* MoAg (Cmmm), biaxially strained by +2.4% in the (010) plane: PW91 (remark: doubtful: it relaxed to a cell whose proportions differ from the given one's by over 8%) V/N 16.8 Å³ per atom
* NbTi$_{2}$SnO$_{8}$ (Imm2): PBE mass density 5.203 g/cm³, average nearest-neighbour interatomic distance 1.997 angstrom, unit-cell edge length a 6.690 angstrom, lattice parameter b 6.764 angstrom, c-axis lattice parameter 6.142 angstrom, average distance from the Nb site to its 6 nearest neighbors 2.017 angstrom
* Ba$_{2}$ZrTiO$_{6}$ (P4/mmm): r²SCAN hole effective mass (harmonic mean over directions) 1.290 m_e
* In3Ga2AsSb4 (R3m): PBEsol calculated band gap 0.00 eV
* pyrite-type PtSb$_{2}$ (Pa$\bar{3}$): r²SCAN heat of formation -0.53 eV atom⁻¹ [expt.: formation enthalpy = -159.6 kJ/mol (powder, high-temperature direct synthesis calorimetry)]
* ZrTiGe$_{2}$ (P2/m): PBE V/N 18.0 Å³ per atom
* GaB5N4P2 (Amm2), at 3 GPa: HSE06@PBE calculated minimum direct band gap 1.163 eV
* PbTe (Cmcm): rVV10 V/N 35.4 Å³ per atom [expt.: PbTe (Fm-3m): volume = 29.18 Å³/atom (diffraction)]
* Rh$_{2}$Cu (I4/mcm), biaxially strained by +1.5% in the (100) plane: WC mean density of states in a window of roughly ±0.2 eV centred on E$_{F}$ 1.542 states/eV per atom, spin polarisation near the Fermi level -7.79 %, largest atomic spin magnetic moment 0.753 μB
* TiMn$_{6}$P$_{4}$ (P$\bar{6}$m2): PBE unit-cell edge length a 6.762 angstrom, c-axis lattice parameter 3.315 angstrom
* ScIn$_{2}$GaO$_{6}$ (R3), biaxially strained by -3.6% in the (0001) plane, cell otherwise fixed: LDA total energy per atom referenced to zero strain 50.15 meV atom⁻¹, mean in-plane stress (negative in compression) -21.16 GPa
* ZrHfSiO$_{6}$ (P222$_{1}$), ordered P2221 structure with 100% unlike-atom pairs: HSE06 calculated band gap 6.27 eV